Calculated properties

ordered Ga0.4Al0.6N in I4/mmm, 4 GPa by HSE06 => calculated minimum vertical band gap 4.427 eV; vs experimental value: Ga0.4Al0.6N (alloy, wurtzite, P63mc): band gap = 4.72 eV (film, 295 K, optical transmission)
RbMgRhCl6 in P312 by r2SCAN+D3(BJ) => calculated minimum vertical band gap 2.317 eV